Calculations on ZnSiN₂ (space group #160) (-1.6% (0001) biaxial strain) with PET-MAD-S 1.6 (machine-learned potential) yield a lowest optical phonon at the zone centre (negative if imaginary) of 179.1 cm⁻¹.
Calculations on Ga₂InAs₃ (space group #119) (+1.2% (001) biaxial strain) with DFT-PBEsol yield an energy relative to the unstrained cell of 2.093 meV/atom and a mean in-plane stress, positive in tension of 1.135 GPa.
Calculations on WS3 (space group Pm-3m) with DFT (LDA) yield a density of states within about 0.2 eV of the Fermi level of 0.635 states/eV per atom and a mean Fermi velocity of 5.396 10⁵ m/s.
Calculations on beta-CuPd with PET-OMat-S (machine-learned potential) (remark: without LO-TO splitting) yield a highest zone-center phonon frequency of 209 cm⁻¹.
With PET-OMat-S (machine-learned potential), we obtain for HfZr2N3 (space group P-3m1) a bulk modulus of 240 GPa.
With rigid-ion Morse (force field), we obtain for cubic ZrBaO₃ (space group #221) (+2% (111) biaxial strain) an energy relative to the unstrained cell of 10.97 meV/atom and a mean in-plane stress, positive in tension of 5.824 GPa.
With DFT-r2SCAN, we obtain for In2NP (space group P-3m1) (remark: doubtful: it includes the strain energy of another functional's geometry) a formation energy of 0.35 eV per atom.
With DFT-PBE, we obtain for Pd₂HoCa (space group #225) (+3% (001) biaxial strain) (remark: not the ground state; doubtful: it includes the strain energy of another functional's geometry) an energy relative to the unstrained cell of -2.850 meV/atom.
With PBE+D3(BJ), we obtain for TaHf₂S₅Se (space group #156) (+2% [1-100] uniaxial strain) a density of states within about 0.2 eV of the Fermi level of 0.291 states/eV per atom, an energy relative to the unstrained cell of 3.370 meV/atom and a uniaxial stress, positive in tension of 2.659 GPa.
With r2SCAN+D3(BJ)-ATM, we obtain for SnWS₃Se (space group #156) (remark: doubtful: the gap is so narrow that the bands may be crossed or inverted) a calculated smallest direct gap of 1.272 eV.
Calculations on Pb₅Sn (space group #119) (at p = 1 GPa) with DFT-PBEsol yield a volume of 38.9 Å³ per atom.
Calculations on Ni₅Pt₂IrSi₈ (space group #6) (-2.4% (001) biaxial strain) with DFT-PBEsol yield a density of states within about 0.4 eV of the Fermi level of 0.259 states/eV per atom, an energy relative to the unstrained cell of 18.21 meV/atom and a mean in-plane stress, positive in tension of -9.707 GPa.
Calculations on LiAgLa (space group #187) with DFT-PBE yield a density of states within about 0.2 eV of the Fermi level of 0.977 states/eV per atom and a mean Fermi velocity of 3.155 10⁵ m/s.
With optB88-vdW, we obtain for GaInS₂ (space group #164) (remark: without LO-TO splitting) a highest zone-center phonon frequency of 315 cm⁻¹.
Calculations on CTiO₄ (space group #166) (at p = 8 GPa) with DFT (LDA) yield a calculated smallest direct gap of 1.845 eV.
With PBE+D3(BJ), we obtain for AlGa₅As₆ (space group #156) (+0.8% [1-100] uniaxial strain) (remark: doubtful: the gap is so narrow that the bands may be inverted) a hole mass (harmonic mean over directions) of 0.045 m_e.
Calculations on GdNaO₂ (space group #141) with DFT-PBE yield a largest spin moment on one atom of 6.802 μB.
With DFT-PBE, we obtain for NbZr₂O₆ (space group #164) (under biaxial strain of +3% in the (0001) plane, other dimensions fixed) a mean distance to the nearest neighbour of 2.209 Å, a shortest distance from Nb to its first shell of neighbours of 2.160 Å and a longest distance from Nb to its first shell of neighbours of 2.229 Å.
With SevenNet-l3i5+D3(BJ) (machine-learned potential), we obtain for HfSnS4 (space group P2/m) (-1.5% biaxial strain in the (100) plane) a lowest optical phonon at the zone centre (negative if imaginary) of 69.84 cm⁻¹.
Calculations on CoZnOS (space group P3m1) (+1.2% biaxial strain in the (0001) plane) with DFT-PBE yield a net magnetic moment of 0.75 μB per atom.
Calculations on Cr2As (space group P4/nmm) (+2% biaxial strain in the (001) plane) with DFT-PBE (remark: doubtful) yield a net magnetic moment of 0.00 μB per atom.
Calculations on MgGe₂SnTe₅ (space group #156) with rev-vdW-DF2 yield a volume of 28.5 Å³ per atom.
With r2SCAN+D3(BJ), we obtain for a two-dimensional structure of Ga₆Te₃Se₂S (+3% in-plane biaxial strain) (remark: doubtful) an electron affinity of 4.35 eV.
With DFT-PBEsol, we obtain for LuNbO4 (space group P2/c) a calculated band gap of 3.34 eV.
Calculations on Ga₃In₅Se₆S₂ (space group #156) with PET-MAD-S 1.6+D3(BJ) (machine-learned potential) yield a bulk modulus of 32 GPa.
With PBE0, we obtain for Al₃GaN₄ (space group #8) a calculated smallest direct gap of 5.639 eV. In experiments on Al0.75Ga0.25N (alloy, wurtzite, P63mc), the band gap is 5.25 eV (film, 300 K, deep-UV photoluminescence).
With DFT-PBEsol, we obtain for C15 Al₂Ca (space group #227) a density of states within about 0.2 eV of the Fermi level of 0.454 states/eV per atom.
With rSCAN, we obtain for CuAl2-type CrSb2 (space group I4/mcm) (spins alternating (001) planes) a density of states within about 0.4 eV of the Fermi level of 0.832 states/eV per atom and a largest spin moment on one atom of 2.772 μB. Experiment gives CrSb2 (marcasite/loellingite type, Pnnm) an ordered moment of 1.94 μB (for Cr, 4 K, neutron diffraction).
With GFN1-xTB (tight binding), we obtain for Mo₂W₂S₇Se (space group #156) a bulk modulus of 58 GPa.
With DFT-PBEsol, we obtain for AlGa₃N₂P₂ (space group #35) (+2.4% (001) biaxial strain) a lattice constant a of 7.180 Å, a lattice constant b of 7.206 Å, a lattice constant c of 4.808 Å, a density of 4.354 g/cm³, a mean distance to the nearest neighbour of 2.087 Å and a shortest distance from N to its first shell of neighbours of 1.969 Å.
Calculations on a two-dimensional structure of SbVC₂ (+1.2% in-plane biaxial strain) with DFT-PBE yield an energy relative to the unstrained cell of 4.241 meV/atom and a mean in-plane stress, positive in tension of 2.535 N/m.
With DFT-PBEsol, we obtain for GaAlAsSb (space group Pmm2) a volume of 25.8 Å³ per atom.